First-principles data

Calculations on Hf2Au [I4/mmm] (+2.4% biaxial strain in the (001) plane) with PBE+rVV10L yield a density of states N(E) averaged over approximately EF ± 0.2 eV of 0.441 states/eV per atom, a mean magnitude of the group velocity on the Fermi surface of 4.074 10⁵ m/s, an E_strained − E_unstrained of 9.758 meV atom⁻¹ and a mean in-plane stress σ∥ (positive = tensile) of 3.135 GPa. Calculations on cubic zinc monoselenide (at 1 GPa) with PBEsol yield a volume per atom of 22 Å^3/atom. When ZnSe (F-43m) at ambient pressure is measured, the volume is 22.76 Å³/atom (diffraction). With PBEsol, we obtain for CdMg [Pmma] a volume per atom of 20 Å^3/atom. Experiment gives it a volume of 21.31 Å³/atom (diffraction). With PBE, we obtain for MoNbTaC2 [R3m] a volume per atom of 13 Å^3/atom. Calculations on Sc3BTl [Pm-3m] with PET-OMAD-S (machine-learned potential) yield a volume per atom of 20 Å^3/atom. In the lab, it shows a volume of 18.47 Å³/atom (diffraction). With PBE, we obtain for WNbC2 [Imm2] a density of states N(E) averaged over approximately EF ± 0.2 eV of 0.580 states/eV per atom and a mean magnitude of the group velocity on the Fermi surface of 3.304 10⁵ m/s. With TPSS, we obtain for rock-salt TaC [Fm-3m] (remark: doubtful) a density of states N(E) averaged over approximately EF ± 0.4 eV of 0.308 states/eV per atom. Calculations on GaAl2N3 [I4/mmm] with PBEsol yield a G_Hill of 195.6 GPa, a VRH-averaged elastic modulus E of 466.6 GPa, a stiffness matrix element C11 of 569.4 GPa, a stiffness matrix element C12 of 21.02 GPa and a stiffness matrix element C13 of 172.5 GPa. With PBEsol, we obtain for PtAl [I41/amd] (on the lattice of PtCu) an average nearest-neighbor distance of 2.656 Å and an average of the 12 shortest interatomic distances from the Al site of 2.664 Å. With MACE-MPA-0 (machine-learned potential), we obtain for TaWGe2Si2 [P4/mmm] a G_Hill of 115.6 GPa, a VRH-averaged elastic modulus E of 284.9 GPa, a stiffness matrix element C11 of 308.4 GPa, a stiffness matrix element C12 of 142.3 GPa, a stiffness matrix element C13 of 82.12 GPa and a stiffness matrix element C33 of 364.3 GPa. With PBEsol, we obtain for face-centered cubic platinum (-1.2% biaxial strain in the (001) plane) a room-temperature resistivity of 8 μΩ-cm. In the lab, unstrained Pt (Fm-3m) shows a resistivity of 10 μΩ cm (293 K, wire). Calculations on NiI (nickel(I) iodide) [Fm-3m] with PBE yield a density of states N(E) averaged over approximately EF ± 0.2 eV of 0.839 states/eV per atom, a mean magnitude of the group velocity on the Fermi surface of 5.496 10⁵ m/s, a direction-averaged Drude plasma frequency of 6.165 eV and a direction-averaged ρλ of 8.148 10⁻¹⁶ Ω m².